We ran PET-OMat-S (machine-learned potential) on VNi (space group P4/nmm) and found that its G$_{Hill}$ is 66.22 GPa, its VRH Young's modulus is 178.8 GPa, its C$_{11}$ is 245.6 GPa, its C$_{12}$ is 207.1 GPa, its C$_{13}$ is 145.8 GPa and its C$_{33}$ is 297.8 GPa.
When LiLuO2 (space group I41/amd) (-0.75% biaxial strain in the (110) plane) is calculated with PET-OMat-S (machine-learned potential), the volume is 11.8 Å³ per atom.
When Pd$_{8}$Zn$_{2}$Pb (space group C2/m, no. 12) is calculated with PET-OMat-S (machine-learned potential), the G$_{Hill}$ is 38.26 GPa, the VRH Young's modulus is 104.9 GPa, the polycrystalline Poisson's ratio ν (Hill average) is 0.371, the longitudinal sound speed in the polycrystalline material is 4.055 km s⁻¹, the S-wave velocity of the polycrystalline material is 1.836 km s⁻¹ and the Debye temperature from elastic constants is 245.6 K.
As measured, PtMn (P4/mmm) has a volume of 13.79 Å³/atom (diffraction). We ran LAK on L10 PtMn (remark: doubtful: it relaxed to a cell whose proportions differ from the given one's by over 8%) and found that its volume is 15.5 Å³ per atom.
We ran r2SCAN+D3(BJ) on C$_{38}$H$_{22}$ (space group P2$_{1}$/c, no. 14) (under 1 GPa) (remark: doubtful: two programs disagree under rVV10) and found that its directional harmonic mean hole mass ⟨1/m$_{h}$*⟩⁻¹ is 2.624 mₑ.
When NbW$_{2}$MoS$_{8}$ (space group Pmm2, no. 25) (applied [001]–[100] shear of +1.2%) is calculated with TASK, the density of electronic states g(E) within roughly 0.4 eV on either side of the Fermi level is 0.245 states/eV per atom.
We ran GGA-PBEsol on InSc$_{4}$N$_{5}$ (space group I4/m, no. 87) and found that its incompressibility is 205 GPa.
When CrPt$_{4}$AuP (space group P4/mmm, no. 123) is calculated with LDA (VWN), the density of electronic states g(E) within roughly 0.2 eV on either side of the Fermi level is 0.756 states/eV per atom, the DOS spin polarization near E$_{F}$ is 64.57 % and the maximum atom-resolved spin moment is 3.184 μB.
When PtTaF6 (space group C2/m) (-2.4% biaxial strain in the (100) plane) is calculated with rev-vdW-DF2, the density of electronic states g(E) within roughly 0.2 eV on either side of the Fermi level is 0.502 states/eV per atom, the E(ε) − E(0) is 2.390 meV per atom and the average in-plane stress (σ$_{xx}$ + σ$_{yy}$)/2 (tensile > 0) is -0.899 GPa.
When Sr$_{2}$YBiO$_{2}$Te$_{3}$ (space group Cm, no. 8) (+1.2% isotropic strain within the (001) plane) is calculated with HSE06 hybrid DFT, the longest Y–X distance (X = first-shell neighbor) is 2.034 Å and the strain perpendicular to the (001) plane is -0.599 %.
In the lab, Ge (Fd-3m) shows a volume of 22.64 Å³/atom (298 K, diffraction). When 4H-Ge (space group P63/mmc) is calculated with GFN1-xTB (tight binding), the volume is 24.4 Å³ per atom.
We ran DFT-LDA on SrHfSb$_{2}$O$_{8}$ (space group P-3m1, no. 164) (remark: doubtful: it includes the strain energy of another functional's geometry) and found that its formation energy from the elements is -2.20 eV atom⁻¹.